DFT results

chalcopyrite copper aluminum ditelluride was studied in a thermal average over PBEsol's bands (fitted to HSE06's, with spin-orbit coupling), where its hole transport effective mass m*σ from HSE06 bands equals 0.509 m0.
BN [F-43m] was studied in r2SCAN+rVV10, where its bulk modulus B0 equals 395 GPa. As measured, BN (F-43m) has a bulk modulus of 369 GPa (cubic).
The (221) surface plane of Cs1 Hf1 Mo1 N4 Rb1 [P213] was studied in r2SCAN (remark: perhaps lowered by a distortion), where its surface energy σ equals 1.25 J m⁻².
Within HSE06+D3, S1 Sb2 Se2 [Pnma] is found to have a volume per atom of 24.9 Å³/atom.
Within r2SCAN+rVV10, the (010) surface of Cd5Ga2Sb2S5 [Imm2] is found to have an ionization energy of 4.83 eV.
Ga1 La5 O17 Ti4 [Pnnm] was studied in r2SCAN with independent particles and HSE06's gap, where absorption reaches 1 per μm (remark: by direct transitions alone, 0.34 eV above the indirect gap), where its threshold energy hν for an absorption coefficient of 1 per micron equals 4.55 eV.
Bi4 Cu1 Ir7 Se8 Sn1 Te3 [R3] (temperature: 300) was studied in Boltzmann equation in PET-MAD, on a structure that the potential relaxed and DFT didn't, where its mean ratio of phonon linewidth to phonon frequency at room temperature from the Boltzmann equation with MLIP force constants equals 8.12 %.
Within r2SCAN, Al2 Br6 Cs1 F1 [Pa-3] is found to have a magnetic moment per atom of 0.00 μB per atom.
Within r2SCAN, TiNbCN [R3m] is found to have a modulus of rigidity (G) of 190 GPa and a modulus of elasticity in tension of 468 GPa. Experimentally, TiNbCN (alloy, Fm-3m) has a Young's modulus of 460 GPa (sound velocity).
Within rev-vdW-DF2, Ge1 In1 Se3 [P-31m] is found to have a magnetic moment per atom of 0.00 μB per atom.
Ba1 Ca2 Ir1 La1 [P4/mmm] was studied in r2SCAN, where its volume per atom equals 40.5 Å³/atom.
BiWO4F [P21/c] (window: 700 1400) was studied in r2SCAN+rVV10, where its wavenumber of the most intense Raman band in the 700–1400 cm⁻¹ region equals 955 cm^-1, its scattering efficiency S of the strongest band at Raman shifts from 700 to 1400 cm⁻¹ equals 434.0 10⁻⁹ per cm and steradian, its Raman efficiency summed over all non-longitudinal modes between 700 and 1400 cm⁻¹ equals 670.8 10⁻⁹ per cm and steradian, its peak area of the strongest Raman mode in the 700–1400 cm⁻¹ region normalized to the area of the entire spectrum equals 23 % and its highest zone-centre vibrational wavenumber excluding the longitudinal-optical (LO) shift equals 976 cm^-1.
Ca1 Mg1 O4 Sn1 [P21/c] was studied in r2SCAN, where its volume per atom equals 11.4 Å³/atom.
Within r2SCAN, lithium tetraborate (Li2B4O7) [I41cd] is found to have a volume per atom of 9.0 Å³/atom. Experiment gives Li2B4O7 (I41cd) a volume of 8.85 Å³/atom (diffraction).
Within r2SCAN, ScMnCo4Al2 [P4/mmm] is found to have a formation energy ΔEcp relative to the most competing phases of 29 meV atom⁻¹ and a total DOS at the Fermi energy of 0.16 per eV per atom.
Within r2SCAN+rVV10, Se1 Sn3 Te2 [Pnma] is found to have a density of 6.24 g/cm^3 and a cohesive energy (E_coh) of 3.35 eV/atom.
Within HSE06, As6 K1 Rb1 Si6 [Pm] is found to have a calculated minimum direct band gap of 1.46 eV.
B2 Cr1 Ga1 O6 [R-3] was studied in r2SCAN, where its magnetic moment per atom equals 0.30 μB per atom.
CdI2-type titanium ditelluride was studied in r2SCAN, where its volume per atom equals 28.8 Å³/atom. When it is measured, the volume is 26.76 Å³/atom (diffraction).
Within r2SCAN, Be1 Te4 Zn3 [P-43m] is found to have a volume per atom of 27.0 Å³/atom.
vacancy-ordered double perovskite cesium tellurium iodide was studied in HSE06, where its calculated minimum direct band gap equals 2.13 eV.
Within r2SCAN+rVV10, zirconium diselenide (ZrSe2) [Fd-3m] is found to have a density of 5.30 g/cm^3, a formation energy ΔEcp relative to the most competing phases of 11 meV atom⁻¹ and a cohesive energy (E_coh) of 5.35 eV/atom. In experiments on ZrSe2 (P-3m1), the cohesive energy is 5.09 eV per atom (heats of formation). In experiments on ZrSe2 (hexagonal, P-3m1), the density is 5.48 g/cm³.
The (010) surface plane of As1 Cs2 Rb1 Te3 [C2/c] was studied in r2SCAN+rVV10, where its surface energy σ equals 0.25 J m⁻².
Within isotropic Eliashberg theory in r2SCAN, Hf1 Nb4 Ta3 [Im-3m] is found to have an isotropic Migdal–Eliashberg critical temperature of 15.3 K.
Within r2SCAN+rVV10, Hf1 Pd2 S6 [R-3m] is found to have a density of 5.40 g/cm^3, a formation energy ΔEcp relative to the most competing phases of 83 meV atom⁻¹ and a cohesive energy (E_coh) of 4.54 eV/atom.
Within r2SCAN+rVV10, La3MgO [Pm-3m] is found to have a density of 5.72 g/cm^3, a formation energy ΔEcp relative to the most competing phases of -32 meV atom⁻¹, a cohesive energy (E_coh) of 4.80 eV/atom and a total DOS at the Fermi energy of 0.70 per eV per atom.
Within r2SCANh, CsBa2Pd2Si15 [F-43m] is found to have a density of 4.05 g/cm^3 and a formation energy ΔEcp relative to the most competing phases of 100 meV atom⁻¹.
BeZn8As6 [Cmm2] was studied in Boltzmann equation in the hybrid HSE06, where its off-diagonal share of the phonon thermal conductivity at room temperature calculated with HSE06 equals 19 %, its ratio of maximum to minimum directional lattice thermal conductivity at room temperature from the Boltzmann transport equation with HSE06 equals 1.07, its lattice thermal conductivity along the least conductive direction at room temperature (BTE, HSE06) equals 1.85 W/mK, its HSE06 average phonon linewidth-to-frequency ratio at room temperature equals 4.8 % and its average κL at room temperature (HSE06, BTE) equals 1.92 W/mK.
Within r2SCAN, Bi1 In1 Li1 Na1 [P4/nmm] is found to have a volume per atom of 24.9 Å³/atom.
Rb3Y2ScSe2S4 [P-3m1] was studied in HSE06, where its calculated energy gap equals 2.48 eV.
Be2 S1 Se2 Zn1 [Imm2] was studied in G0W0@r2SCAN (with r2SCAN's spin-orbit coupling added), where its calculated G0W0+SOC direct band gap equals 4.77 eV and its smallest vertical gap minus band gap by single-shot GW including spin-orbit effects equals 0.52 eV.
Within r2SCAN, the (10-1) surface plane of Al1 In1 Rb2 Sn4 [P21] is found to have a surface energy σ of 0.37 J m⁻².